With r²SCAN+rVV10, we obtain for monoclinic BaYAuSe₃ (C2/m, #12) an Au–Se nearest-neighbor distance of 2.59 Å, an Y–Se nearest-neighbor distance of 2.85 Å and a Ba–Se nearest-neighbor distance of 3.16 Å.
Calculations on rhombohedral LaBO₃ (R3m, #160) with r2SCAN yield an electron density-of-states effective mass of 2.6 m₀, an electron effective density of states (Nc) at 300 K of 1e+20 per cm³, an energy difference between the first and second conduction bands of 0.20 eV, a hole effective mass of 1.3 m₀, a valence-band density-of-states effective mass of 1.6 m₀ and an effective density of states at the valence band edge at 300 K of 4.8e+19 per cm³.
Calculations on orthorhombic ZnCr₂O(PO₄)₂ (Pnma, #62) with r²SCAN+U yield a formation energy of -2.34 eV atom⁻¹.
Calculations on SrMg9Zn3 (C2/m) with r2SCAN yield a computed band gap of 0.00 eV.
Calculations on ScPd2Ga3 (P6/mmm) with r2SCAN (remark: metallic, and in good metals electrons carry most of the heat) yield a Pugh ratio (K/G) of 2.15, a longitudinal wave speed c_L of 5.17 km/s, a S-wave velocity V_S of 2.77 km/s, an average sound velocity of 3.09 km/s, a Debye temperature T_D of 362 K and a κ_min of 0.92 W/m-K.
With r2SCAN, we obtain for monoclinic PdPt₆Cu₅ (P2/m, #10) an interband ε_2 averaged over 800–2500 nm of 50.
With HSE06, we obtain for RbAgRuCl6 (C2) a computed minimum vertical gap between the valence and conduction bands of 1.47 eV.
Calculations on orthorhombic Hf₂AlSn₃ (Amm2, #38) with r2SCAN yield a product of resistivity and electron mean free path along the least favourable axis of 37.7 ×10⁻¹⁶ Ω m².
With r²SCAN+U+rVV10, we obtain for rhombohedral K₂CaMnI₆ (R3̄, #148) a net magnetic moment μ of 0.00 Bohr magnetons per atom.
With r²SCAN+U, we obtain for monoclinic PbMoP₂O₈ (C2/c, #15) a mass density of 5.03 g/cc.
Calculations on tetragonal Nb₂VO₆ (P4₂/mnm, #136) with r²SCAN+U yield a net magnetic moment μ of 0.00 Bohr magnetons per atom.
Calculations on orthorhombic Ta₅Ru₆Sb (Immm, #71) with r2SCAN yield a modulus of rigidity (G) of 97.6 GPa, a tensile modulus of 260 GPa, a Poisson's ratio of 0.33, a mass density of 14.3 g/cc, a bulk modulus B of 261 GPa and a universal anisotropy factor A_U of 0.09.
With r2SCAN, we obtain for orthorhombic CaMg₃Ag (Cmmm, #65) a C11 of 73.2 GPa, a C12 of 16.0 GPa, a C13 of 38.0 GPa, a C22 of 62.4 GPa, a C23 of 29.8 GPa and a C33 of 58.7 GPa.
With r2SCAN, we obtain for WNi5Rh2 (C2/m) a formation energy of -0.02 eV atom⁻¹.
With r2SCAN, we obtain for monoclinic Ag₂Au₈Sn (C2/m, #12) a V_zz at the Sn nucleus of -2.43 ×10²¹ V/m² and an EFG asymmetry (Sn) of 0.44.
With HSE06, we obtain for alpha-ZnAl₂S₄ a computed band gap of 3.43 eV. When it is measured, the band gap is 3.5 eV (single crystal, 300 K, optical absorption edge).
Calculations on tetragonal La₅Cu₂Sb (I4/mcm, #140) with r2SCAN yield a product of resistivity and electron mean free path along the least favourable axis of 27.2 ×10⁻¹⁶ Ω m² and a spin polarization of the current of -11 %.
Calculations on cubic Sc₂Ni₆B (Fm3̄m, #225) with r2SCAN yield a log-log slope of magnetic moment versus volume of 2.06 and a bulk modulus B of 176 GPa.
Calculations on monoclinic Gd₃SbO₃ (C2/m, #12) with r2SCAN yield a modulus of rigidity (G) of 45.2 GPa, a tensile modulus of 118 GPa, a Poisson's ratio of 0.31, a mass density of 7.89 g/cc, a bulk modulus B of 99.9 GPa and a universal anisotropy factor A_U of 0.10.
With r2SCAN, we obtain for La2Ni4Sb3P (P-4m2) a La 5d projected DOS at the Fermi level (states/eV per La atom) of 0.31, a La 4f projected DOS at the Fermi level (states/eV per La atom) of 0.076, a Ni 3d projected DOS at the Fermi level (states/eV per Ni atom) of 0.44, a Sb 5s projected DOS at the Fermi level (states/eV per Sb atom) of 0.020, a Sb 5p projected DOS at the Fermi level (states/eV per Sb atom) of 0.25 and a P 3p projected DOS at the Fermi level (states/eV per P atom) of 0.20.
Calculations on hexagonal Ba₃HfIr₂O₉ (P6₃/mmc, #194) with r2SCAN yield a mean atomic volume of 13.9 Å³ per atom.
With r2SCAN, we obtain for orthorhombic TiPt₂Zn (Pmmn, #59) a V_zz at the Ti nucleus of 0.56 ×10²¹ V/m², an EFG asymmetry (Ti) of 0.64, a Ti quadrupolar coupling constant C_Q (absolute value) of 3.36 MHz, a position of the highest-frequency peak in the titanium NQR spectrum of 0.690 MHz, a V_zz at the Zn nucleus of 1.18 ×10²¹ V/m² and an EFG asymmetry (Zn) of 0.56.
With r2SCAN, we obtain for orthorhombic Sc₈Ru₂Al (Imm2, #44) an unscreened Drude ħω_p of 1.78 eV, a minimum unscreened plasma energy over polarizations of 1.28 eV, a lowest plasmon excitation energy of 13.08 eV, an absorptance averaged over the solar spectrum in the opaque limit of 47 %, a daylight transmission at 10 nm thickness of 22 % and an energy width ΔE of the hyperbolic window of 0.00 eV.
With r2SCAN, we obtain for orthorhombic Zr₁₂Co₅Bi (Immm, #71) an ω_p of 1.70 eV, a Fermi-surface rms average of v_F of 1.76 ×10⁵ m/s, a ρ_0λ product of 33.0 ×10⁻¹⁶ Ω m², a plasma frequency along the direction where it is lowest of 1.66 eV, a maximum plasma frequency of 1.76 eV and a ρλ along the most favorable axis of 31.1 ×10⁻¹⁶ Ω m².